Computed values

SrMnBi2 [I-4m2], at p = 1.5 GPa by GGA-PBEsol -> lattice parameter a 4.467 Å, c lattice constant 21.92 Å, volumetric mass density 8.510 g/cm^3, mean nearest-neighbour (NN) spacing 3.018 Å
Zr3Co3Zn2Hg [Ama2], Pm order with 67% unlike pairs by HSE -> magnetic moment per atom 0.41 μB/atom
YInTi2O7 [Imma] by GW (G₀W₀@HSE06) -> calculated band-gap energy 3.11 eV
anatase-type ZrO2 [I41/amd] by GGA-PBEsol -> calculated E_g^dir 4.103 eV; vs lab value: ZrO2 (monoclinic, P21/c): smallest direct gap 5.3 eV (electron energy loss spectroscopy)
CrSO4 [C2/c] by mBEEF -> average volume per atom 14.1 A^3/atom
Ti2ZrMoS8 [P2/m], under uniaxial strain of -2.25% in the [100] direction by TM -> magnetic moment per atom 0.07 μB/atom
Mn2CrSnS6 [R3] by r2SCAN+rVV10 -> largest on-site spin moment 4.193 Bohr magnetons
Ag6ZnGa [P-6m2], at p = 3 GPa by r2SCAN+D3(BJ) -> calculated band-gap energy 0.00 eV